First-principles data

At the SevenNet-0 (machine-learned potential) level, AlBiCu₂Se₄ in No. 121 shows a lowest ω_opt(Γ) (< 0 if imaginary) of 31.31 cm-1.

According to HISS, C₁₀H₄Br₂N₄S₄ in No. 14 (P = 4 GPa) has a calculated direct band gap of 1.993 eV and a hole effective mass m_h* harmonically averaged over directions of 0.992 m0.

At the SevenNet-l3i5 (machine-learned potential) level, SnCr₅ in No. 65 (remark: without LO-TO splitting) shows a highest phonon wavenumber at q = 0 (without LO–TO splitting) of 283 cm-1.

According to optB88-vdW, Fe₃GeTe₂ in No. 194 (remark: doubtful: it includes the strain energy of another functional's geometry) has a heat of formation of -0.10 eV per atom.

According to PBEsol, MnLaSiN in No. 129 has a heat of formation of -1.02 eV per atom.

At the r2SCAN0 level, Nb2Co2GaBi in I-42d shows a calculated direct band gap of 2.104 eV.

At the MS0 level, RhCdBr₆ in No. 148 (remark: doubtful: it includes the strain energy of another functional's geometry) shows a heat of formation of -0.53 eV per atom.

According to r2SCAN, Cd₃Au₄Sc₂ in No. 164 has a heat of formation of -0.54 eV per atom.

At the r2SCAN level, Hf3NbSe8 in P-6m2 shows a density of electronic states g(E) within roughly 0.4 eV on either side of the Fermi level of 0.333 states/eV per atom.

According to AM05, Pt₂Mo in No. 71 (P = 4 GPa) has a density of electronic states g(E) within roughly 0.2 eV on either side of the Fermi level of 0.600 states/eV per atom and a ⟨v_F⟩ of 5.435 10⁵ m/s.

At the LDA level, RhCuAg₂Co₂ in No. 12 shows a total magnetic moment per atom of 0.68 μB per atom.

According to LDA, 4H-Ag in No. 194 (under uniaxial strain of +2% in the [11-20] direction) has a cell volume per atom of 16.1 Å³/atom. In the lab, unstrained Ag (P63/mmc) shows a volume of 18.04 Å³/atom (diffraction).

According to optB88-vdW, C20H17ClN2O4 in P1 (at 8 GPa) has a hole effective mass m_h* harmonically averaged over directions of 2.208 m0.

According to vdW-DF-cx, Mn2NiZn3 in P4/mmm has a total magnetic moment per atom of 0.93 μB per atom.

At the PBEsol level, Al₂Rb₂Se₃S in No. 1 (P = 4 GPa) shows a cell volume per atom of 25.4 Å³/atom.

According to r2SCAN, MnH₂ in No. 139 (P = 10 GPa) (remark: not the ground state) has a density of electronic states g(E) within roughly 0.4 eV on either side of the Fermi level of 0.335 states/eV per atom and a highest spin magnetic moment among all atomic sites of 2.890 μB.

According to PET-OMAD-S (machine-learned potential), Zr5Al2C3 in R-3m has a bulk modulus of 124 GPa.

According to PBEsol, KRhAu3C6N6 in P312 has a cell volume per atom of 17.4 Å³/atom.

According to PBEsol, Cu₂Ag₃Co in No. 12 (parallel (FM) spin order) has a lattice parameter a of 8.948 angstrom, a unit cell dimension b of 2.721 angstrom, a c lattice constant of 7.491 angstrom, a mass density of 10.12 g/cm³ and an average nearest-neighbor distance of 2.568 angstrom.

At the HSE12+SOC level, BiSnAg in No. 129 shows a calculated electronic band gap of 0.00 eV.

At the r2SCAN level, NdNi4Si in Cmmm (remark: doubtful: it includes the strain energy of another functional's geometry) shows a heat of formation of -0.53 eV per atom.

According to vdW-DF2, HfNbTi₂Si₄ in No. 47 (cell parameters taken from Ti₂NbVSi₄) has a density of electronic states g(E) within roughly 0.2 eV on either side of the Fermi level of 0.579 states/eV per atom.

At the MACE-MPA-0+D3(BJ) (machine-learned potential) level, CrAs₂ in No. 34 (remark: doubtful: it relaxed to a cell whose proportions differ from the given one's by over 8%) shows a bulk modulus of 116 GPa.

At the GAM level, AlIn₄P₄Sb in No. 44 shows a calculated electronic band gap of 0.27 eV.